Calculated properties

Within PET-MAD-S 1.6 (machine-learned potential), VMoSi in Ima2, #46 is found to have a lowest Γ-point phonon frequency excluding acoustic modes (imaginary reported as negative) of 153.3 1/cm. Within DFT-PBEsol, LaLu2Zn in P4mm (on the lattice of LaSc2Zn) is found to have a ρ(300 K) of 59.0 μΩ·cm. Ca3Al in Pm-3m was studied in DFT-HSE06 (remark: doubtful: it includes the strain energy of another functional's geometry), where its formation energy from the elements equals -0.02 eV/atom. Within MACE-MPA-0+D3(BJ) (machine-learned potential), HfZrTi2S8 in P3m1 (-3% uniaxial strain along [11-20]) is found to have a lowest Γ-point phonon frequency excluding acoustic modes (imaginary reported as negative) of 16.32 1/cm. Within DFT-PBEsol, Co4PtAl5 in P4/mmm, #123 (sheared by +3.38% between the [110] and [001] axes) is found to have a calculated E_g of 0.00 eV. Ti4Co3Cu in Pmmm, #47 was studied in DFT-r2SCAN (remark: doubtful; without LO-TO splitting), where its ω_max(Γ) equals 295 1/cm. Within v2-sregTM, Ge5C3 in Cm, #8 (+2% (001) biaxial strain, out-of-plane dimension fixed) is found to have a DOS near E_F (about ±0.2 eV) of 0.093 states/eV per atom. rutile SnO2 was studied in HISS, where its calculated E_g equals 4.02 eV. When it is measured, the band gap is 3.6 eV (300 K, optical). CaHfO3 in Cmcm, #63 was studied in LAK (remark: doubtful: it includes the strain energy of another functional's geometry), where its formation energy from the elements equals -3.70 eV/atom. In the lab, CaHfO3 (Pnma) shows a formation enthalpy of -433 kcal/mol (298 K). Within optB88-vdW, Ba4P2O in Cmce, #64 (-0.5% (001) biaxial strain) is found to have an E(ε) − E(0) of 0.278 meV/atom and an average in-plane stress (σ_xx + σ_yy)/2 (tensile > 0) of -0.288 GPa. Within PET-OMat-S (machine-learned potential), TiCoGe in P-62m, #189 (+3.6% (0001) biaxial strain) is found to have a V/N of 14.1 Å3/atom. ordered Mg0.5Hg0.5S in R3m, #160 (at 3 GPa) was studied in GLLB-SC, where its calculated E_g equals 1.95 eV. Within DFT-HSE06, LaCuS2 in P-421m, #113 is found to have a formation energy from the elements of -1.58 eV/atom. LiHfNO in Pmmn, #59 was studied in DFT (LDA), where its calculated E_g equals 1.80 eV. Within r2SCAN+D3(BJ)-ATM, LaScAg2F8 in I4/mmm, #139 is found to have a V/N of 14.1 Å3/atom. Ag2CuSn in Amm2, #38 was studied in DFT-PBEsol, where its DOS near E_F (about ±0.2 eV) equals 0.279 states/eV per atom, its ħω_p (directional average) equals 7.228 eV and its product of resistivity and electron mean free path, averaged over directions equals 10.85 10⁻¹⁶ Ω m².